First-principles data

1. monoclinic Y2MgPdO6 (P21/c): r2SCAN meta-GGA volume 11.4 Å³ per atom
2. orthorhombic Ca2ZnTiO5 (Pnma): r2SCAN+rVV10 volume 12.3 Å³ per atom
3. rhombohedral RuPt (R-3m): r2SCAN meta-GGA volume 14.4 Å³ per atom
4. monoclinic IrNb3Mo2Te8 (Cm): r2SCAN+rVV10 volume 25.1 Å³ per atom
5. rhombohedral Fe2Mo3O12 (R-3): r2SCAN+U volume 17.1 Å³ per atom
6. tetragonal Sc3Rh5B2 (P4/mbm): r2SCAN meta-GGA volume 13.8 Å³ per atom; vs expt.: volume 13.68 Å³/atom (diffraction)
7. cubic Li3TaSe4 (I-43m): HSEsol volume 19.1 Å³ per atom
8. orthorhombic HgZn17PdTe18 (Pmn21): r2SCAN meta-GGA volume 28.4 Å³ per atom
9. orthorhombic PaCo (Cmcm): r2SCAN meta-GGA volume 18.3 Å³ per atom
10. orthorhombic Tl2CuVSe4 (Fddd): r2SCAN+rVV10 volume 26.4 Å³ per atom
11. rhombohedral TaCu3Po3Se (R3m): r2SCAN meta-GGA volume 26.9 Å³ per atom
12. monoclinic Lu2GaAlO6 (P21/c): HSE06 hybrid DFT volume 10.3 Å³ per atom
13. monoclinic YMgSiO4F (C2/c): r2SCAN meta-GGA volume 11.2 Å³ per atom
14. triclinic ZnV7O17 (P-1): r2SCAN+U volume 14.2 Å³ per atom
15. trigonal BiCuP2Se6 (P-31c): HSE06+D3 volume 23.2 Å³ per atom; vs expt.: volume 24.57 Å³/atom (293 K, diffraction)
16. orthorhombic MgZn8As2Se4S2 (Imm2): r2SCAN+rVV10 volume 21.4 Å³ per atom
17. trigonal K3Ba2La3Pt4Zn4C12 (P-3m1): r2SCAN+rVV10 volume 20.4 Å³ per atom
18. orthorhombic SrLu2Se4 (Pnma): r2SCAN+rVV10 volume 26.3 Å³ per atom
19. orthorhombic RbBa2Sr2Ca2H5S4 (Ccce): r2SCAN meta-GGA volume 23.3 Å³ per atom
20. Lu2Tc3In (P63/mmc): r2SCAN meta-GGA volume 18.8 Å³ per atom
21. monoclinic Na2ScInSe4 (P2/m): r2SCAN meta-GGA volume 23.5 Å³ per atom
22. tetragonal Cs4PtSn9 (I4mm): DFT (PBEsol) volume 42.9 Å³ per atom
23. rock-salt NiO: r2SCAN+U volume 9.2 Å³ per atom; vs expt.: volume 9.11 Å³/atom (diffraction)
24. monoclinic RuOsSi2 (P21): r2SCAN meta-GGA volume 13.2 Å³ per atom